Q: What does rev-vdW-DF2 give for wurtzite InSb?
A: The min. optical phonon freq. at Γ (imag. as negative) is 30.30 cm-1.

Q: What does r2SCAN give for spinel Si3N4 (uniaxially strained by +3% along [111])?
A: The min. optical phonon freq. at Γ (imag. as negative) is 303.3 cm-1, the direction-averaged lattice contribution to the thermal conductivity at room temperature is 86.70 W/(m·K), the 300 K lattice thermal conductivity (LTC) transverse to the c axis is 87.84 W/(m·K), the c-axis κ_lat at room temperature is 84.42 W/(m·K) and the direction-averaged lattice contribution to the thermal conductivity at room temperature with every element isotopically pure is 88.75 W/(m·K).
When unstrained Si3N4 (P63/m) is measured, the thermal conductivity is 69 W/(m K) (in the basal plane, 300 K). When unstrained Si3N4 (phase not stated) is measured, the thermal conductivity is 19 W/(m K) (ceramic, hot pressed). When unstrained Si3N4 (β, P63/m) is measured, the thermal conductivity is 180 W/(m K) (single crystal, along c, single grain within a sintered ceramic, thermoreflectance microscopy).

Task: estimate the LDA result for Ca3GaO (Pm-3m, cubic) (-0.8% isotropic strain within the (001) plane) (remark: doubtful).
Answer: min. optical phonon freq. at Γ (imag. as negative) 113.6 cm-1

Q: What does PBEsol give for Ba2RhPd (R3m, rhombohedral) (uniaxially strained by +2.25% along [1-100])?
A: The min. optical phonon freq. at Γ (imag. as negative) is 49.48 cm-1.